Computed values

LiFe6Ge4 (space group R-3m), -0.75% biaxial strain in the (0001) plane | PET-OMat-S (machine-learned potential) | cell volume per atom 12.8 Å³ per atom [measured: unstrained LiFe6Ge4 (R-3m): volume 13.13 Å³/atom (diffraction)]
Mg2CdFeO4 (space group P4/mmm, no. 123), at a pressure of 10 GPa | SevenNet-l3i5 (machine-learned potential) | cell volume per atom 11.2 Å³ per atom
WCrO4 (space group Cmmm, no. 65), uniaxially strained by +0.5% along [001] | GGA-PBE | cell volume per atom 10.7 Å³ per atom
Co4GeSi3 (space group P21), at 10 GPa | GGA-PBE | unit-cell parameter a 6.228 Å | b 4.417 Å | lattice constant c 6.264 Å | density 7.567 g cm⁻³ | average distance from each atom to its closest neighbor 2.306 Å